Computed values

compound  space group  system  experiment  functional  remark  result
InAlSc4N6  C2/m  zirconium at the scandium position (ZrSc) (site 1 of 2), 1 in 8  -  DFT (PBE)  -  unit-cell edge length a 16.38 Å; unit-cell parameter b 3.185 Å; c 5.525 Å; ⟨d⟩ from the doped site to its 6 NNs 2.229 Å; ΔV/V (per-atom volumes) 0.577 %
ordered ZnS0.6Se0.4  Cm  -  -  DFT (PBE)  -  calculated energy band gap 1.5 eV
molybdenum(IV) telluride  -  free-standing 2D crystal  -  DFT (PBEsol)  -  ionization potential 4.9 eV
W3NbS4Te4  R3m  -  -  PBE+D3(BJ)  -  ρ_calc 8.530 g/cm3; ⟨dNN⟩ 2.522 Å; unit-cell edge length a 6.757 Å; c 18.95 Å; average nearest-neighbor distance around W (CN = 6) 2.572 Å; average nearest-neighbor distance around Nb (CN = 6) 2.607 Å
PtNiSi2  Pmc21  (010) surface, 11.6 Å film  -  DFT (PBEsol)  -  work function 4.8 eV
BiSbSe3  R3m  germanium at the antimony position (GeSb), 1 in 7  -  PBE+D3(BJ)  -  energy of substitution 0.5 eV
Ga2AlIn3P3As3  Cm  lead at the gallium position (PbGa), 1 in 8  -  PBE+D3(BJ)  doubtful: it includes the strain energy of another functional's geometry  energy of substitution 1.2 eV
Co3PdSi8  Cmmm  neutral nitrogen interstitial (N_i), 24-atom cell, from the pure elements  -  PW91  doubtful: it includes the strain energy of another functional's geometry  E_f 1.9 eV
MgHf2O5  Cmcm  -  -  DFT (PBE)  -  min. optical phonon freq. at Γ (imag. as negative) 63.53 cm-1
α-cristobalite germanium(IV) oxide  -  -  GeO2 (P42/mnm): volume = 9.22 Å³/atom (diffraction)  r2SCAN meta-GGA  -  volume per atom 15 Å³/atom
Ti4C3N  R-3m  -  -  DFT (PBE)  -  density of states within about 0.2 eV of the Fermi energy 0.204 states/eV per atom
In5GaSe6  Cm  -  -  PBE+D3(BJ)  -  unit-cell edge length a 16.69 Å; unit-cell parameter b 3.988 Å; c 12.36 Å; ρ_calc 5.429 g/cm3; ⟨dNN⟩ 2.612 Å; β (conventional cell) 123.8 °
dititanium carbide  Fd-3m  -  -  r2SCAN meta-GGA  -  density of states within about 0.4 eV of the Fermi energy 0.506 states/eV per atom
Ga2NbTi  Pmmm  (110) surface, 4.5 Å film  -  DFT-LDA  -  work function 5.1 eV
skippenite (Bi2Se2Te)  R-3m  sheet, 2 layers  -  DFT-LDA  -  CBM depth below vacuum 4.9 eV
M-yttrium orthoniobate  -  nitrogen at the oxygen position (NO) (3-fold site), 6.25% N  -  DFT (PBEsol)  -  total spin moment ms of the cell 1 μB; highest spin moment of any atom 0.502 μB
ordered Cd0.5Hg0.5S  P3m1  (11-20) surface, 4.2 Å film  -  RPBE  doubtful: it includes the strain energy of another functional's geometry  surface energy per unit area 0.1 J/m²
InGaSe2  Pm  sheet, 1 layer  -  PBE+D3(BJ)  -  ΔHf -0.4 eV atom⁻¹
zirconium disulphide  P2_1/c  (001) surface, 9.3 Å film  ZrS2 (P-3m1): ionisation energy = 6.9 eV (single crystal, (001) face, photoemission threshold)  HSE06@PBE  -  ionization potential 5.9 eV
ordered Sb2Se2.5S0.5  Pmn2_1  free-standing 2D crystal, 2 layers  -  LAK  -  ionization potential 5.2 eV
AlGaInAs3  Imm2  neutral missing aluminum atom (VAl), 30-atom cell  -  r2SCAN meta-GGA  -  average outward displacement of the defect's nearest neighbors -0.182 Å; maximum host-atom displacement 0.252 Å
TiVCN  R3m  -  -  PET-OMat-S (machine-learned potential)  -  volume per atom 9 Å³/atom
In4TeSeS2  P3m1  -  -  PET-OMAD-S+D3(BJ) (machine-learned potential)  -  volume per atom 27 Å³/atom
ordered Hf0.25Ti0.75N  C2/m  (010) surface, 7.7 Å film  -  r2SCAN meta-GGA  -  density of states within about 0.2 eV of the Fermi energy 0.514 states/eV per atom